DFT results

HfTiCN in R3m, No. 160 / PET-MAD-S 1.6 (machine-learned potential) / formation energy per atom: -1.57 eV atom⁻¹
WCo in P-6m2, (11-20) surface, 8.1 Å film / DFT-PBE (remark: doubtful) / surface energy per unit area: 2.65 J m⁻²
rock-salt indium nitride / optB86b-vdW (remark: doubtful: the gap is so narrow that the bands may be crossed or inverted) / calculated direct band gap: 0.853 eV; vs expt.: InN (P63mc): band gap 0.7 eV (photoluminescence)
FeTaSc in Fmmm, No. 69 / MACE-MPA-0 (machine-learned potential) / isotropic shear modulus μ (Hill approximation): 35.88 GPa / Young's modulus E in the Hill approximation: 98.58 GPa / ν_VRH: 0.374 / longitudinal wave speed cL in a polycrystal: 4.353 km s⁻¹ / transverse wave speed cT in a polycrystalline solid: 1.954 km s⁻¹ / Debye temperature from elastic wave velocities: 257.2 K
Mg6ZnCdS8 in P-1 / DFT-r2SCAN / volume per atom: 17.8 A^3/atom
MoWTe₄ in Pmmn, No. 59, two-dimensional crystal, 1-layer slab / HSE06@PBE / electron affinity: 3.29 eV
Mg₆As₃P in R-3m, No. 166 / DFT-PBEsol (remark: doubtful: the cell and its end members may not have kept one structure) / formation energy referenced to the Pn-3m phases of Mg₃P₂ and Mg₃As₂: 0.845 meV/atom
PdIrGe in P4/nmm, No. 129, neutral vacant Ir site, 24-atom simulation cell, with respect to the elemental phases / RPBE (remark: doubtful: it includes the strain energy of another functional's geometry) / ΔEf: 0.24 eV
Y2Se3 in R-3m, sheet, 2 layers / PBE+D3(BJ) / ionization potential: 6.52 eV
Pt2Si in I4/mmm, neutral Pt-on-Si antisite, 24-atom cell, Pt-rich / DFT-PBE (remark: doubtful: it includes the strain energy of another functional's geometry) / ΔEf: 1.96 eV
TiSnSe4 in P3m1, neutral Ti interstitial, 24-atom cell / rVV10 (remark: doubtful: the moment doesn't fit the electron count, so bands are partly filled on this k-mesh) / total spin magnetic moment of the cell: 1.333 μ_B / max. atomic spin moment ms: 0.314 μ_B
Sn₂Zr₂SeS₇, two-dimensional crystal / DFT-PBEsol / formation energy per atom: -0.91 eV atom⁻¹
HfSn3S7Se in P3m1 / PBE+D3(BJ) / a-axis length: 3.670 Å / unit cell dimension c: 23.33 Å
indium monotelluride (InTe) in P6₃/mmc, No. 194, (10-10) surface, 15.0 Å slab / DFT-PBE (remark: doubtful) / average DOS within approximately ±0.2 eV of the Fermi level: 0.356 states/eV per atom
Mn₂BaSb₂(101) in I4/mmm, No. 139, 8.4 Å slab / DFT-PBE (remark: not the ground state) / net magnetic moment μ: 0.84 Bohr magnetons per atom
MnLaAs, film with its surfaces parallel to the (100) planes, approximately 8 Å thick, indexed in the unit cell of the ordered structure / PBE+U / net magnetic moment μ: 0.54 Bohr magnetons per atom
AlGa₄Sb₅ in Cm, No. 8, Te at the Sb position (site 1 of 5), 1 in every 15 substituted / DFT (LDA) / a-axis length: 7.503 Å / length of lattice vector b: 4.318 Å / unit cell dimension c: 17.53 Å / ⟨dNN⟩ (dopant site, 4-fold coordination): 2.727 Å / volumetric strain based on volume per atom: 1.380 %
beta-silicon nitride(0001), 4.4 Å slab / DFT-PBEsol / ionization potential: 5.88 eV
cubic strontium disilicide, Ga at the Si position, 1 in every 16 substituted / DFT-r2SCAN / a-axis length: 6.552 Å / ⟨dNN⟩ (dopant site, 3-fold coordination): 2.448 Å / volumetric strain based on volume per atom: 0.376 %
WNbSi₄ in C2/m, No. 12 / DFT (LDA) / average DOS within approximately ±0.2 eV of the Fermi level: 0.261 states/eV per atom
BiSbS₃ in P2₁/m, No. 11, two-dimensional crystal, 2 ML / PET-OMAD-S+D3(BJ) (machine-learned potential) / cleavage energy Ecl: 0.57 J m⁻²
La₈O₄Se₇S in P1, No. 1 / DFT-PBEsol / mh* (harmonic average over directions): 0.747 m0 / formation energy referenced to the P21/c phases of La₂OSe₂ and La₂OS₂: -0.050 meV/atom
TiPtSi2 in Pmn21, (100) surface, 5.4 Å film / DFT-PBE / average DOS within approximately ±0.2 eV of the Fermi level: 0.949 states/eV per atom
CuLi₂P in P6₃/mmc, No. 194 / DFT-r2SCAN / a-axis length: 3.997 Å / unit cell dimension c: 7.728 Å; vs expt.: a = 4.048, c = 7.709 Å (150 K, diffraction)